| compound | space group | case | theory | remark | result | experimental value |
|---|---|---|---|---|---|---|
| SrCuSF | P4/nmm | -3.6% [001] uniaxial strain | M08-SO | - | theoretical E_gap 5.47 eV | unstrained SrCuSF (P4/nmm): band gap = 3.1 eV |
| Ba2Sr2PbGeS8 | Pm | - | PET-OMAD-S+D3(BJ) (machine-learned potential) | - | volume per atom 25.6 Å³/atom | - |
| double perovskite Sr2AlTaO6 | - | +1% (110) biaxial strain | DFT-PBEsol | - | electron effective mass 0.78 m0 | - |
| Li4Sr4Bi3Sb | I4mm | uniaxial strain ∥ [100]: +1.5%, transverse dimensions constant | BLYP+D3(BJ) | doubtful | electron effective mass 0.50 m0 | - |
| KTaF6 | R-3m | - | AM05 | - | theoretical E_gap 6.51 eV | - |
| AgGaSO | C2 | - | DFT-HSE06 | doubtful: a label or description may not fit the structure that was computed | threshold energy for strong absorption (10 per micrometer) 3.560 eV; spectral reflectance at 589 nm 18.28 %; optical constant n at 589 nm 2.493; Im(ñ) at 589 nm 0.048; optical constant n at 193 nm 2.279; Im(ñ) at 193 nm 1.110 | - |
| HfTiNi2Si2 | Amm2 | +3% (001) biaxial strain | DFT-r2SCAN | doubtful: the average over energy may be far from the value at the Fermi level itself, and can even change the other way | electronic density of states near the Fermi level (within about 0.2 eV) 0.588 states/eV per atom | - |
| WTlCl6 | F-43m | - | revTPSS | - | electronic density of states near the Fermi level (within about 0.2 eV) 1.094 states/eV per atom | - |